Simulation summary

Crystal & Symmetry & Case & experimental value & Theory & Remark & Result \\
\hline
Cu3Au-type MnNi3 & - & ε_[001] = -2%, uniaxial & unstrained MnNi3 (Pm-3m): ordered moment 3.2 μB (for Mn, ordered alloy) & HISS & - & largest local magnetic moment (spin contribution) 4.058 Bohr magnetons \\
MgVO2 & No. 12 & - & - & MGGAC & - & largest local magnetic moment (spin contribution) 2.533 Bohr magnetons \\
Pb2MnI6 & P-31m & - & - & r2SCAN+rVV10 & - & largest local magnetic moment (spin contribution) 4.652 Bohr magnetons \\
iron(III) tantalate & No. 119 & ε_biax = -3.6% in the (001) plane, all other strains zero & unstrained FeTaO4 (P42/mnm): ordered moment 2.96 μB (for Fe, 77 K) & PBEsol+U & - & largest local magnetic moment (spin contribution) 4.170 Bohr magnetons \\
L12 Pt3Ni & - & - & - & r2SCAN+SOC & - & largest local magnetic moment (spin contribution) 0.971 Bohr magnetons; maximum absolute local orbital moment 0.079 Bohr magnetons \\
CaFe2I6 & No. 12 & in the unit cell of PbFe2I6 & - & r2SCAN+rVV10 & - & largest local magnetic moment (spin contribution) 3.587 Bohr magnetons \\
ScV3O4Cl4 & No. 42 & - & - & HSE12 & - & largest local magnetic moment (spin contribution) 1.665 Bohr magnetons \\
TiV2MoO6 & No. 146 & under biaxial strain of -2.4% in the (11-20) plane & - & r2SCAN+SOC & doubtful & largest local magnetic moment (spin contribution) 2.059 Bohr magnetons; maximum absolute local orbital moment 0.047 Bohr magnetons \\
V6WO12 & No. 148 & - & - & HSE & - & largest local magnetic moment (spin contribution) 1.656 Bohr magnetons \\
manganese telluride & No. 36 & - & MnTe (NiAs type, P63/mmc): ordered moment 5 μB (for Mn) & optB88-vdW+U+SOC & - & largest local magnetic moment (spin contribution) 4.441 Bohr magnetons; maximum absolute local orbital moment 0.020 Bohr magnetons \\
Ca2RuZnO6 & No. 87 & in the unit cell of Sr2RuZnO6 & - & HSE & - & largest local magnetic moment (spin contribution) 1.222 Bohr magnetons \\
CrSnO4 & No. 65 & - & - & optB88-vdW+U & - & largest local magnetic moment (spin contribution) 2.105 Bohr magnetons \\
cuprous chromite & No. 63 & 3 GPa & CuCrO2 (R-3m) at ambient pressure: ordered moment 2.8 μB (single crystal, for Cr, 5 K, neutron diffraction) & LDA & - & largest local magnetic moment (spin contribution) 2.797 Bohr magnetons \\
CaMnSiCO6 & No. 146 & - & - & DD-RSH-CAM & - & largest local magnetic moment (spin contribution) 4.548 Bohr magnetons \\
NaCeSe2 & No. 166 & - & - & LDA+SOC & - & largest local magnetic moment (spin contribution) 0.868 Bohr magnetons; maximum absolute local orbital moment 1.050 Bohr magnetons \\
RuNiPt2 & No. 225 & in the unit cell of RuNiAl2 & - & GGA-PBEsol & - & largest local magnetic moment (spin contribution) 0.950 Bohr magnetons \\